crystal  space group  case  theory  remark  volume [Å^3/atom]  measured
V3Re  P4/mmm  -  HSE06 hybrid DFT  -  13.3  -
Ti5Si  R32  -  HSE06 hybrid DFT  -  16.1  -
beta-Bi₂O₃  -  -  GGA-PBEsol  -  16.9  volume = 16.91 Å³/atom (diffraction)
LaIrSn₃  I4mm  -  PET-OMAD-S (machine-learned potential)  -  24.6  -
AlB₃Sb₄  R3m  -  r2SCAN meta-GGA  -  20.8  -
TlCdInI₃Br₃  P1  -  r²SCAN+rVV10  -  36.8  -
SrCdZnSi₂  I4̄m2  -  GGA-PBEsol  -  20.2  -
Mn₄CN  Fdd2  -  r²SCAN+rVV10  -  10.2  -
Y2O3  Pbcn  -  SevenNet-0 (machine-learned potential)  -  14.5  Y2O3 (Ia-3): volume = 14.81 Å³/atom (diffraction)
MgCu4Sn  F-43m  +2% biaxial strain in the (001) plane  PET-OMAD-S (machine-learned potential)  -  14.4  -
SrCo3Al2  P6/mmm  -  HSE06 hybrid DFT  doubtful  17.8  -
RbGaGe  P63/mmc  -  r2SCAN meta-GGA  -  30.0  -
Ba2AlAu  P3m1  -  r2SCAN meta-GGA  -  41.5  -
MgZn₂O₃  I4̄m2  external pressure of 10 GPa  rSCAN  -  11.1  -
CaZn₂La  Fm3̄m  -  r²SCAN+D4  -  25.2  -
CsSnFBr₂  P2₁/m  -  r2SCAN meta-GGA  -  31.9  -